When Cu16Cd8Sn7MoTe24Se7Br (space group Cm) is calculated with r²SCAN+rVV10, the bulk modulus K is 51 GPa.
When Li12Hg5CdSi6O24 (space group Pm) is calculated with r2SCAN, the bulk modulus K is 89 GPa.
We ran r²SCAN+rVV10 on Cs2K2Ni3F10 (space group I4/mmm) and found that its bulk modulus K is 64 GPa.
When NbGe (space group P2_13) is calculated with r2SCAN, the bulk modulus K is 170 GPa.
When chromium germanium carbide MAX phase (space group P6_3/mmc) is calculated with PBEsol, the bulk modulus K is 207 GPa. Experimentally, it has a bulk modulus of 182 GPa (compression to 50 GPa).
We ran r2SCAN on Li2Ca2MgSn2Te6 (space group R-3m) and found that its bulk modulus K is 40 GPa.
When HoCu4Ag (space group F-43m) is calculated with r2SCAN, the bulk modulus K is 123 GPa.
When NH4TlGe2Cl6 (space group Pc) is calculated with r²SCAN+rVV10, the bulk modulus K is 15 GPa.
When PrPd3Be2 (space group Pnma) is calculated with r2SCAN, the bulk modulus K is 116 GPa.
When Sr6Ti5O14(O2)2 (space group P2_1/c) is calculated with r²SCAN+U, the bulk modulus K is 134 GPa.
When Na4PtOS2 (space group Pbam) is calculated with r2SCAN, the bulk modulus K is 43 GPa.
When Sc4C2SBr (space group R-3m) is calculated with r2SCAN, the bulk modulus K is 106 GPa.
We ran r²SCAN+rVV10 on NaSrAlH2F4 (space group P3) and found that its bulk modulus K is 33 GPa.
We ran PBEsol on PdSi9 (space group R-3m) and found that its bulk modulus K is 98 GPa.
When Zr3Zn17 (space group Im-3) is calculated with r2SCAN, the bulk modulus K is 99 GPa.
We ran r2SCAN on Li8MgNi (space group R-3m) and found that its bulk modulus K is 20 GPa.
When Cd2In8SnSe3S13 (space group R3m) is calculated with r²SCAN+rVV10, the bulk modulus K is 65 GPa.
When Mg7Hg6MoTe13I (space group R3) is calculated with r²SCAN+rVV10, the bulk modulus K is 37 GPa.
We ran r2SCAN on Mg3Pd4Si (space group P4/mmm) and found that its bulk modulus K is 114 GPa.
We ran r2SCAN on Na4TeO5 (space group P-1) and found that its bulk modulus K is 66 GPa.
We ran r2SCAN on NiCu2N (space group P4/mmm) and found that its bulk modulus K is 137 GPa.
When Zn4GaAlAs2Se4 (space group C222) is calculated with r2SCAN, the bulk modulus K is 66 GPa.
We ran r²SCAN+U on InMoO4 (space group Cmmm) and found that its bulk modulus K is 209 GPa.
When lutetium carbodiimide (space group P6/mmm) is calculated with r2SCAN, the bulk modulus K is 83 GPa.